Simulation summary

Crystal, Symmetry, Case, Method, Remark, Result, experimental value
MnPo7O16, "C2, #5", -, r2SCAN meta-GGA, -, largest atomic moment 2.56 μB; magnetisation 0.00 T; lead of parallel spins over the best other order -2 meV per magnetic atom, -
RbZn2Sb2, "I4/mmm, #139", -, r2SCAN meta-GGA, -, net moment 0.00 μB/atom, -
ordered Cs2Te1.5S1.5, "P1, #1", -, an optimally tuned hybrid with spin-orbit coupling, -, calculated band gap 2.30 eV, -
Rh2O3, R-3c, -, r2SCAN meta-GGA, -, net moment 0.00 μB/atom, -
Y7ZrW4N16, R-3m, -, r2SCAN meta-GGA, the magnetic order is undecided, net moment 0.04 μB/atom, -
CrP, "P-6m2, #187", -, G0W0@r²SCAN, -, lifetime of electrons at 2 eV by G0W0 4.1 fs; inelastic mean free path of electrons at 2 eV by G0W0 1.7 nm; inelastic mean free path of electrons at 5 eV by G0W0 0.9 nm; lifetime of holes at 2 eV by G0W0 4.9 fs; inelastic mean free path of holes at 2 eV by G0W0 1.2 nm, -
Y2Zr3Ru2, "C2/c, #15", -, r2SCAN meta-GGA, -, volume 23.2 Å³/atom, -
BaZrTeO6, "P312, #149", temperature: 300, r2SCAN meta-GGA, -, lattice thermal conductivity in its best direction at 300 K by the Boltzmann equation in r2SCAN 4.79 W/(m K); mean lattice thermal conductivity with one isotope of each element at 300 K by the Boltzmann equation in r2SCAN 4.16 W/(m K); share of the heat-carrying phonons' scattering that is by four-phonon collisions at 300 K by the Boltzmann equation in r2SCAN 7.4 %; free path beyond which half of the heat is carried at 300 K by the Boltzmann equation in r2SCAN 19.1 nm; lattice thermal conductivity along a at 300 K by the Boltzmann equation in r2SCAN 4.79 W/(m K); lattice thermal conductivity along b at 300 K by the Boltzmann equation in r2SCAN 4.79 W/(m K), -
(SF3)(BF4), Pnma, -, HSE06+D3, -, volume 13.7 Å³/atom, volume = 13.77 Å³/atom (diffraction)
SiTeSe, "C2/m, #12", -, r²SCAN+rVV10, -, net moment 0.00 μB/atom, -
MgCd3Te4, P-43m, -, "r²SCAN+rVV10, harmonic", -, root-mean-square displacement of Te along one axis at 298 K by r2SCAN with dispersion forces 0.132 Å, -
ilmenite-type TiSnO3, R-3, -, r²SCAN+rVV10, -, bulk modulus 44 GPa, bulk modulus = 23 GPa (synchrotron powder diffraction in a diamond anvil cell to 19 GPa)
pyrochlore Y2Ge2O7, -, temperature: 300, r2SCAN meta-GGA, -, lattice thermal conductivity in its best direction at 300 K by the Boltzmann equation in r2SCAN 7.79 W/(m K); mean lattice thermal conductivity with one isotope of each element at 300 K by the Boltzmann equation in r2SCAN 7.83 W/(m K); share of the heat-carrying phonons' scattering that is by four-phonon collisions at 300 K by the Boltzmann equation in r2SCAN 6.6 %; free path beyond which half of the heat is carried at 300 K by the Boltzmann equation in r2SCAN 57.8 nm; lattice thermal conductivity along a at 300 K by the Boltzmann equation in r2SCAN 7.79 W/(m K); lattice thermal conductivity along b at 300 K by the Boltzmann equation in r2SCAN 7.79 W/(m K), -
Zr3SeS5, "Pnma, #62", -, r²SCAN+rVV10, -, static permittivity 32.0, -
K2CuZnSb2, "P-6m2, #187", (11-24) face, r²SCAN+rVV10, -, surface energy 0.54 J/m2, -
ZrSe2, "Fd-3m, #227", -, r²SCAN+rVV10, -, "hole mass in the heaviest direction 0.52 mₑ; holes' distance to the next band at their edge 0.00 eV; holes' least distance to the next band, among the states near their edge 0.00 eV; distance from the holes' edge to the other spin's 0.00 eV", -